First-principles data

At the r2SCAN level, Cs2 Na2 Te4 Ti1 (space group #132) shows a total magnetic moment per atom of 0.0 μB per atom. Experimentally, Cs1 I1 (Pm-3m) has a volume of 47.62 Å³/atom (diffraction). At the PBE level, Cs1 I1 (space group #194) shows an average volume per atom of 163 Å³ per atom. At the r2SCAN+rVV10 level, Al2 As1 O6 Tl1 (space group #82) shows an average volume per atom of 17 Å³ per atom. At the HSE06 level, Cu1 I5 Te1 W3 (space group #2) shows a computed minimum vertical gap between the valence and conduction bands of 2.34 eV. At the r2SCAN+U level, Fe1 Li4 Ni1 O6 (space group #5) shows an E_f of -1.7 eV per atom. At the r2SCAN level, the (111) surface of Cr3 V1 (space group #225) shows a surface energy of 2.9 J m-2. At the r2SCAN level, NaSr2LaTe4 (space group Pm) shows a calculated density of 4.81 g/cm^3, an E_compound − E_competing phases of 28 meV atom⁻¹ and a cohesive energy of 4.04 eV per atom. According to r2SCAN, Ba1 O6 Sb2 (space group #162) has an E_f of -2.1 eV per atom. According to r2SCAN, Fe1 K1 O2 (space group #33) (transition: Néel) has an energy of the spin-disordered state relative to the magnetically ordered state of 219 meV per spin, a local magnetic moment size in the magnetically disordered state relative to the ordered state of 102 % and a pressure change ΔP induced by magnetic disorder of 1.5 GPa. Measurements on Cu2 Rb1 S4 V1 (Ama2) find a band gap of 1.45 eV (optical measurement). At the HSE06 level, Cu2 Rb1 S4 V1 (space group #40) shows a computed minimum vertical gap between the valence and conduction bands of 2.22 eV. According to r2SCANh, CaHf2O5 (space group Imm2) has a computed minimum vertical gap between the valence and conduction bands of 5.02 eV, a calculated density of 7.93 g/cm^3 and an E_compound − E_competing phases of 92 meV atom⁻¹. According to r2SCAN, GdNiP (space group P63/mmc) has a total magnetic moment per atom of 2.4 μB per atom.